According to revPBE, the (010) facet of PtZrSi₂ in Pmc2₁, No. 26 (d_slab = 20.8 Å) has a D(E) averaged from about 0.2 eV below to about 0.2 eV above EF of 0.577 states/eV per atom.
At the PET-OMat-S+D3(BJ) (machine-learned potential) level, BiSbSe₃ in R3m, No. 160 shows an average volume per atom of 27.4 Å3/atom.
At the PET-OMat-S (machine-learned potential) level, the point defect Mo_Se⁰ (site 1 of 3) in MoNbSSe₃ in P3m1, No. 156 (vs. pure elements, 24 atoms/cell) (remark: doubtful: it includes the strain energy of another functional's geometry) shows a defect formation energy of 4.02 eV.
According to DFT-LDA, PtHfSSe₃ in Pm, No. 6 has a B0 of 51 GPa.
According to vdW-DF-cx, a sheet of GeAs has an E_vac − E_VBM of 5.34 eV.
At the DFT (PBEsol) level, ordered ZnS₀.₈Te₀.₂ in I4̄m2, No. 119 shows a heat of formation of -0.71 eV/atom.
At the DFT (PBEsol) level, the (110) facet of bcc Fe in Im3̄m, No. 229 (d_slab = 11.9 Å) shows a D(E) averaged from about 0.2 eV below to about 0.2 eV above EF of 1.058 states/eV per atom, a near-EF spin polarization of 24.05 % and a highest spin moment of any atom of 2.445 μB.
According to DFT (PBEsol), the (112̄0) facet of GeS in R3m, No. 160 (d_slab = 7.5 Å) has a specific surface energy of 0.28 J/m².
According to DFT (PBE), the (001) facet of B1 InN (d_slab = 11.8 Å) has an electron work function of 4.28 eV.
According to DFT (PBEsol), the (100) facet of In₂Au in P4/nmm, No. 129 (d_slab = 7.1 Å) (remark: doubtful: it includes the strain energy of another functional's geometry) has a specific surface energy of 0.63 J/m².
At the rev-vdW-DF2 level, an isolated sheet of BP in Fmm2, No. 42 (1-layer) shows an average distance from each atom to its closest neighbor of 1.855 Å, a thickness d from the bottommost to the topmost atom of 0.000 Å and a lattice parameter a of 3.213 Å.
According to DFT (PBEsol), the (112̄0) facet of ordered Zr₀.₅Ti₀.₅N in R3̄m, No. 166 (d_slab = 7.8 Å) has a specific surface energy of 2.88 J/m².
According to PBEsol+D3(BJ), the (010) surface of HgZn3S4 in Cm (5.9 Å film) (remark: doubtful: it includes the strain energy of another functional's geometry) has a specific surface energy of 0.72 J/m².
At the PBE0@PBE level, an isolated sheet of δ-GaSe in P6₃mc, No. 186 (1-layer) shows a calculated E_gap of 3.62 eV. When GaSe (P63mc) is measured, the band gap is 3.5 eV (film, 1 layer, 77 K, scanning tunnelling spectroscopy).
According to PET-OMat-S (machine-learned potential), the point defect V_La⁰ in hexagonal La₂O₃ (30-atom simulation cell, La-rich chemical potentials) has a defect formation energy of 11.90 eV.
At the HSE06@PBE level, a sheet of Sb2SeTe2 in Pm (1 layer) shows a calculated E_gap of 1.05 eV. As measured, bulk Sb2SeTe2 (alloy, R-3m) has a band gap of 0.24 eV (300 K, infrared transmission).
At the DFT (PBEsol) level, the point defect Cl_O (site 6 of 6) in Ti₃SrBa₂O₉ in P4mm, No. 99 (5.56% Cl-doped) shows a calculated largest spacing between adjacent energy levels near the Fermi level of 1.809 eV and a calculated occupied-unoccupied gap of 0.000 eV.
According to optB88-vdW, the (001) surface of orthorhombic PtSi in Pnma (8.9 Å film) has an electron work function of 4.95 eV. Measurements on PtSi (Pnma) find a work function of 4.97 eV.
At the PBE+D3(BJ) level, BiSbBr6 in R3 (remark: without LO-TO splitting) shows a maximum zone-center phonon frequency (no LO-TO splitting) of 180 cm⁻¹.
According to PET-OMAD-S (machine-learned potential), InCuSSe in P3m1, No. 156 has a heat of formation of -0.38 eV/atom.
According to RPBE, CrSi2-type TaGe₂ has a D(E) averaged from about 0.4 eV below to about 0.4 eV above EF of 0.341 states/eV per atom.
At the DFT (PBEsol) level, the point defect V_Cu⁰ (4-fold site) in AlIn₂Cu₃O₆ in C2/m, No. 12 (36 atoms/cell) shows an average outward movement of the atoms coordinating the defect site of 0.054 Å and a maximum change in position of a host atom of 0.107 Å.
According to SevenNet-0 (machine-learned potential), the (010) facet of PbSi₂Ge₃ in Imm2, No. 44 (d_slab = 18.3 Å) has a specific surface energy of 0.72 J/m².
At the EAM (force field) level, NiPtCo in P3m1, No. 156 shows a B0 of 187 GPa.